DFT results

cotunnite-type barium bromochloride by r2SCAN0 => ΔE_f -2.9 eV atom⁻¹
Al2CaSe4 in No. 66 by HSEsol => V/N 24 Å^3/atom
Ba3Er4O9 in No. 146 by r²SCAN => density 7.70 g/cm^3, energy relative to competing phases -1 meV atom⁻¹
Na2Sn3 in P21/m by r²SCAN => ΔE_f -0.1 eV atom⁻¹
CrF6LiV in No. 163 by r²SCAN => ΔE_f -3.1 eV atom⁻¹
Mn2CrHf2N5 in R3m by r2SCAN+rVV10 => maximum local magnetic moment 3.58 μB, μ_0M 0.00 T, min(E_non-FM) − E_FM -309 meV per magnetic atom
Co2F6K in No. 8 by r2SCAN+U fit to orders => magnon bandwidth from energy mapping 70 meV, Weiss constant from a fit to ordered spin states -400 K, spin-wave velocity (total-energy mapping) 17.9 km/s, mean-field T_N from exchange constants fitted to magnetic orderings 456 K
magnesium metaborate in No. 7 by r²SCAN => shear modulus μ 102 GPa, Young's modulus 255 GPa
vanadyl dibromide in No. 44 by GGA-PBE => maximum local magnetic moment 0.64 μB, μ_0M 0.00 T, min(E_non-FM) − E_FM -15 meV per magnetic atom
I6LuNa3 in No. 5 by HSE06 => theoretical E_g (direct) 4.46 eV
NaBaN in P4/mmm by r²SCAN => ΔE_f -0.1 eV atom⁻¹
Br6CuHgRb2 in No. 15 by r2SCAN+rVV10 => V/N 32 Å^3/atom
CaCdZn in No. 187 by GGA-PBEsol => net magnetic moment μ 0.0 μ_B/atom
rubidium tetrachloroaurate in No. 15 by r2SCAN+rVV10 => V/N 28 Å^3/atom; vs expt.: volume 29.33 Å³/atom (diffraction)
AsAuRb2 in No. 63 by r²SCAN => ΔE_f -0.6 eV atom⁻¹
PrMgSb2Te6 in R3 by r2SCAN+rVV10 => density 5.62 g/cm^3, energy relative to competing phases 173 meV atom⁻¹, density of states at the Fermi level 0.74 per eV per atom
Y2MnCo3 in P6/mmm by r²SCAN => ΔE_f 0.0 eV atom⁻¹
SrPbF6 in R-3 by r²SCAN => density 6.27 g/cm^3, cohesive energy 4.15 eV atom⁻¹
LiV2Se4 in C2/m by r²SCAN => ΔE_f -1.0 eV atom⁻¹
EuRhIr in Imma by r²SCAN => density 13.52 g/cm^3, energy relative to competing phases -3 meV atom⁻¹, cohesive energy 5.47 eV atom⁻¹, density of states at the Fermi level 1.57 per eV per atom
elpasolite AlF6NaRb2 by r2SCAN0 => theoretical E_g (direct) 10.93 eV, density 4.00 g/cm^3, energy relative to competing phases -46 meV atom⁻¹
Cl6Cs2MnRb in No. 87 by r2SCAN+rVV10 => ΔE_f -2.0 eV atom⁻¹
Fe4Na3O8 in No. 5 by r²SCAN => net magnetic moment μ 0.1 μ_B/atom
barium tellurate in No. 88 by r²SCAN => V/N 17 Å^3/atom; vs expt.: BaTeO4 (P21/c): volume 16.71 Å³/atom (295 K, diffraction)